First-principles data

With DFT-r2SCAN, we obtain for Ta₂B (ditantalum boride) (I4/mcm) (biaxially strained by +3% in the (001) plane) an average DOS within approximately ±0.2 eV of the Fermi level of 0.466 states/eV per atom, a strain energy of 36.48 meV per atom and a mean biaxial stress (tension positive) of 14.07 GPa. With mBEEF, we obtain for Al1 Co1 O6 Sc2 (R3) (remark: doubtful: it includes the strain energy of another functional's geometry) a formation energy per atom of -3.04 eV per atom. With r²SCAN+rVV10, we obtain for Ge1 Sc1 Te4 (Cmc2₁) (external pressure of 3 GPa) an average DOS within approximately ±0.4 eV of the Fermi level of 0.371 states/eV per atom. Calculations on TiBr2I2 (Cmmm) (+3.6% shear strain between [001] and [100]) with HSE06+D3 yield a calculated E_g^dir of 1.282 eV, an orientationally averaged effective hole mass (harmonic average) of 1.498 m_0, a strain energy of 0.439 meV per atom and a τ_shear of 0.114 GPa. Calculations on CaC₂ (calcium acetylide) (P1̄) with DFT-PBEsol (remark: without LO-TO splitting) yield a highest-frequency Γ mode without LO–TO splitting of 1863 cm^-1. In the lab, CaC2 (I4/mmm) shows a highest zone-centre phonon of 1860 cm⁻¹ (powder). With DFT-PBEsol, we obtain for La2Pt2Pd4B (I4/mmm) (-1% biaxial strain in the (001) plane) an average DOS within approximately ±0.2 eV of the Fermi level of 0.410 states/eV per atom, a strain energy of 1.822 meV per atom and a mean biaxial stress (tension positive) of -2.093 GPa. With SCAN+rVV10, we obtain for Rb2NaSmCl6 (Fm-3m) a magnetic moment per atom of 0.50 μB per atom. Calculations on Ta2 V3 W1 (R3̄m) with HISS+SOC yield a calculated bandgap energy of 0.00 eV. Calculations on Au1 In2 Pd2 (I4mm) with DFT-PBEsol yield a formation energy per atom of -0.24 eV per atom. With r²SCAN+D3(BJ)-ATM, we obtain for Br2 O6 Sb4 Sr1 (I4/mmm) (biaxially strained by +1.5% in the (001) plane) a strain energy of 4.721 meV per atom and a mean biaxial stress (tension positive) of 2.788 GPa. With DFT-r2SCAN, we obtain for SnSe (tin monoselenide) (I4/m) a cell volume per atom of 34.2 Å³/atom. When SnSe (Fm-3m) is measured, the volume is 27.27 Å³/atom (diffraction). Calculations on ordered Ge₀.₃₇₅Sn₀.₃₇₅Si₀.₂₅ (Cm) (biaxially strained by +1% in the (001) plane) with MACE-MPA-0 (machine-learned potential) yield a cell volume per atom of 26.7 Å³/atom. With DFT-r2SCAN, we obtain for ordered Nb₀.₇₅Ta₀.₂₅Mo (P4/mmm) a cell volume per atom of 16.7 Å³/atom. Calculations on In5 Ni1 Pd8 (Amm2) (constrained to the NiAg₈In₅ lattice) with DFT-PBEsol yield an average DOS within approximately ±0.4 eV of the Fermi level of 0.597 states/eV per atom. With MACE-MPA-0 (machine-learned potential), we obtain for RbCrS2O8 (P-3) (+1.2% shear strain between [0001] and [1-100]) a strain energy of 0.127 meV per atom and a τ_shear of 0.228 GPa. Calculations on Np2 Te5 (P4₂/nmc) (+0.5% [110] uniaxial strain) with DFT-r2SCAN yield a cell volume per atom of 30.1 Å³/atom.